## cubic Ba<sub>2</sub>LuVO<sub>6</sub> (No. 225)
r2SCAN+rVV10 results
total magnetic moment per atom: 0.00 μ_B/atom

## monoclinic Cu(OH)F (No. 4)
r2SCAN+rVV10 results
volume: 8.9 A^3/atom
observed: Cu(OH)F (P21/c): volume = 9.87 Å³/atom (diffraction)

## tetragonal BaMgMnGe<sub>2</sub> (No. 119)
r2SCAN results
enthalpy of formation: -0.49 eV/atom

## orthorhombic WMoO<sub>6</sub> (No. 26), compare: mixture
PBEsol results
PBEsol equilibrium volume: 13.74 A^3/atom
formation energy calculated with the PBEsol functional: -2.026 eV/atom